PET-OMat-S (machine-learned potential) run on Mn5Pd in P-3m1 finished: bulk modulus = 124 GPa
PET-OMat-S (machine-learned potential) run on InFeIr2 in Fm-3m finished: energy of formation = 0.1 eV per atom
PBEsol run on Sr2SiO4 in I4/mmm finished: static permittivity = 16
HSE06+D3 run on AsCl3 in R-3, external pressure of 3 GPa finished: change in volume = -26.88 %
PBEsol run on Ni5Co2Sn in I4/mmm, at 10 GPa finished: change in volume = -4.322 %
r²SCAN+D3(BJ) run on CuAu-ordered CuInS2 in P-4m2 finished: volume = 21 Å³ per atom [experimental value: CuInS2 (I-42d): volume 21.20 Å³/atom (diffraction)]
PBEsol run on CoPtPdCu in P4mm, spins parallel finished: density of states within about 0.4 eV of the Fermi level = 0.881 states/eV per atom, spin polarisation near the Fermi level = -48.03 %, largest spin moment on one atom = 1.939 μB
PBEsol+DMFT run on Co4CuTi in F-43m finished: largest lasting moment of a d shell in the paramagnet = 0.534 μB, largest instantaneous moment of a d shell = 1.626 μB, mass enhancement of the quasiparticles = 1.884
LDA run on Co2Sc3Zn in P4/mmm (remark: not the ground state; doubtful) finished: volume = 15 Å³ per atom
r²SCAN+rVV10 run on Ca2O4V in Pbam, collinear AFM, moments changing sign from one (010) plane to the next finished: calculated band gap = 1.0 eV
WC run on AgAlSr2 in P21/m finished: volume = 31 Å³ per atom
PET-OMAD-S (machine-learned potential) run on Hg4Mg3STe6 in R3m finished: energy of formation = -0.5 eV per atom